AMSET without the carriers' screening of phonons (r²SCAN's bands fitted to HSE06's, with spin-orbit coupling) predicts that monoclinic Sc₂GeTe₄ (space group No. 12) has a μh (AMSET, 600 K) of 18 cm2/V·s, an AMSET-calculated p-type power factor maximized over carrier concentration at 600 K of 13.2 μW/(cm K²), a p-type Seebeck coefficient S (10¹⁹ cm⁻³, 600 K, AMSET) of 365 μV/K, a ZT_max (p-type, T = 600 K, κph assumed) of 0.43, a second-best-axis μp at 600 K computed with AMSET of 17 cm2/V·s and a Fröhlich scattering rate for holes in the pristine material at 600 K of 164.5 per ps.

r²SCAN+rVV10 predicts that hexagonal GaTe (space group P63/mmc) has a r2SCAN-BTE κl ∥ a at room temperature of 17.96 W/m-K, a b-axis κl at room temperature obtained by solving the BTE with the r²SCAN functional of 17.96 W/m-K, a κph ∥ c (300 K, BTE, r2SCAN) of 1.80 W/m-K, a Λ50 at room temperature (phonon BTE, r2SCAN) of 128.2 nm, an average lattice thermal conductivity κL at room temperature without isotope scattering (Boltzmann transport equation, r2SCAN) of 13.22 W/m-K and a fractional four-phonon contribution to the inverse lifetime of heat-carrying phonons at room temperature from Boltzmann transport theory at the r2SCAN level of 13.0 %. As measured, GaTe (C2/m) has a thermal conductivity of 8 W/(m K) (single crystal, 300 K, laser flash).

Boltzmann equation in r²SCAN predicts that Ba3Sr4O7 (space group Immm) has a ratio of coherence conductivity κc to total lattice thermal conductivity κL at room temperature (BTE with the r2SCAN functional) of 20.84 %, a highest-to-lowest directional ratio of lattice thermal conductivity κl at room temperature obtained by solving the BTE with r2SCAN force constants of 1.29, a r2SCAN BTE phonon thermal conductivity κph in the direction of poorest heat conduction at room temperature of 1.96 W/m-K, a r2SCAN BTE mode-averaged phonon linewidth normalized by frequency at room temperature of 7.29 % and an isotropic average of the lattice thermal conductivity at room temperature at the r2SCAN level of 2.21 W/m-K.

DFT (r2SCAN) predicts that cubic RaRhP (space group No. 198) has a modulus of elasticity in shear of 33 GPa and a modulus of elasticity in tension of 86 GPa.

hybrid DFT (HSE06) gives monoclinic beryllium diphosphide (space group No. 15) a κ_lat (a axis, 300 K, HSE06 BTE) of 100.16 W/m-K, a phononic thermal conductivity κph parallel to the crystallographic b axis at room temperature from the BTE at the HSE06 level of 97.65 W/m-K, a BTE-predicted c-direction phonon thermal conductivity κph at room temperature in HSE06 of 86.98 W/m-K, a cutoff MFP giving half of the total lattice thermal conductivity at room temperature by the BTE with the HSE06 hybrid functional of 414.9 nm, an average isotopically pure lattice thermal conductivity at room temperature (BTE, HSE06) of 94.15 W/m-K and a fraction of the scattering of heat-carrying phonons arising from four-phonon (4ph) processes in an HSE06 Boltzmann transport calculation at room temperature of 4.8 %.

r²SCAN+rVV10 predicts that monoclinic thorium tritelluride (space group No. 11) has a highest principal lattice thermal conductivity (LTC) at room temperature from an r2SCAN phonon BTE calculation of 2.83 W/m-K.

DFT (r2SCAN) predicts that orthorhombic Na₂CuAs (space group No. 63) has a bulk modulus K of 34 GPa.

DFT (r2SCAN) gives Ba2TaO4 (space group I4/mmm) a resistivity scaling figure of merit ρ0 × λ of 22.8 10⁻¹⁶ Ω m², a (ρλ)_min (best transport axis) of 19.3 10⁻¹⁶ Ω m², a worst-axis ρλ product of 35.1 10⁻¹⁶ Ω m² and a charge-current spin polarization Pj (majority spin positive) of 0.00 %.